DFT results

Calculations on Cl3DyNSm (C2/m, no. 12) with r²SCAN+rVV10 yield a V/N of 22.8 Å3/atom.
Calculations on Sr4MnTi3O12 (Im-3m) with r²SCAN+U yield a V/N of 11.7 Å3/atom.
With DFT (r2SCAN), we obtain for HfNbCoSi2 (C2/m) a V/N of 14.8 Å3/atom.
With r²SCAN+rVV10, we obtain for BiGa2Sn2 (P4/mbm, no. 127) a V/N of 24.6 Å3/atom.
With DFT (r2SCAN), we obtain for CsF6RhZn (Imma, no. 74) a V/N of 15.8 Å3/atom.
With r²SCAN+rVV10, we obtain for C14H10N2O5 (P21) a V/N of 9.4 Å3/atom.
Calculations on Cs3S8Y3Zr (R-3m, no. 166) with r²SCAN+rVV10 yield a V/N of 29.5 Å3/atom.
Calculations on Ag3CaIn3 (Pmmn, no. 59) with DFT (r2SCAN) yield a V/N of 23.1 Å3/atom.
Calculations on Au2GaSrZn (I-4m2, no. 119) with DFT (r2SCAN) yield a V/N of 21.6 Å3/atom.
With DFT (r2SCAN), we obtain for AsSiV (P4/nmm, no. 129) a V/N of 14.2 Å3/atom.
With DFT (r2SCAN), we obtain for PRhSe (Pbca, no. 61) a V/N of 16.8 Å3/atom.
With DFT (r2SCAN), we obtain for BGeNb4 (P4/mcc, no. 124) a V/N of 15.4 Å3/atom.
Calculations on Ag2CrF8Sr (P2/m, no. 10) with r²SCAN+U yield a V/N of 14.1 Å3/atom.
Calculations on K2BaCdBi2 (Pmc21) with r²SCAN+rVV10 yield a V/N of 36.9 Å3/atom.
Calculations on Na2Pb3ZrS6 (C2/m) with DFT (r2SCAN) yield a V/N of 24.0 Å3/atom.
Calculations on Al2CaGaZn (I4mm, no. 107) with DFT (r2SCAN) yield a V/N of 19.2 Å3/atom.
Calculations on CInSc2V (P4/mmm, no. 123) with DFT (r2SCAN) yield a V/N of 17.1 Å3/atom.
Calculations on YPd14In (P4/mmm) with DFT (r2SCAN) yield a V/N of 15.7 Å3/atom.
With r²SCAN+rVV10, we obtain for AgLaS2SrTe (Cmcm, no. 63) a V/N of 28.7 Å3/atom.
Calculations on DyN4Tb2Y (P2/m, no. 10) with DFT (r2SCAN) yield a V/N of 14.8 Å3/atom.
Calculations on Mg5ScY6 (Immm, no. 71) with DFT (r2SCAN) yield a V/N of 28.0 Å3/atom.
With DFT (r2SCAN), we obtain for Ag2Au5La4 (P2/m, no. 10) a V/N of 25.5 Å3/atom.
With r²SCAN+rVV10, we obtain for As3AuTe4Y8 (R-3m, no. 166) a V/N of 26.9 Å3/atom.
Calculations on GeNi3Y4 (Pmm2, no. 25) with DFT (r2SCAN) yield a V/N of 20.9 Å3/atom.
With r²SCAN+rVV10, we obtain for Ba3SSe2 (P-3m1, no. 164) a V/N of 34.9 Å3/atom.
With DFT (r2SCAN), we obtain for CoPRu (Pnma, no. 62) a V/N of 11.6 Å3/atom.
With r²SCAN+rVV10, we obtain for C7H11ClN2O2S (P-1, no. 2) a V/N of 9.8 Å3/atom. When it is measured, the volume is 10.19 Å³/atom (100 K, diffraction).
With DFT (r2SCAN), we obtain for Y3Np2O10 (C2/m) a V/N of 12.6 Å3/atom.
Calculations on Mg2PdRh (Fm-3m, no. 225) with DFT (r2SCAN) yield a V/N of 15.1 Å3/atom.
Calculations on Ba6PtRh (Amm2, no. 38) with r²SCAN+rVV10 yield a V/N of 42.8 Å3/atom.
With DFT (r2SCAN), we obtain for F6GaMgNa (P-31c, no. 163) a V/N of 12.3 Å3/atom.
Calculations on CaMgSc2Zn4 (R-3m, no. 166) with DFT (r2SCAN) yield a V/N of 19.4 Å3/atom.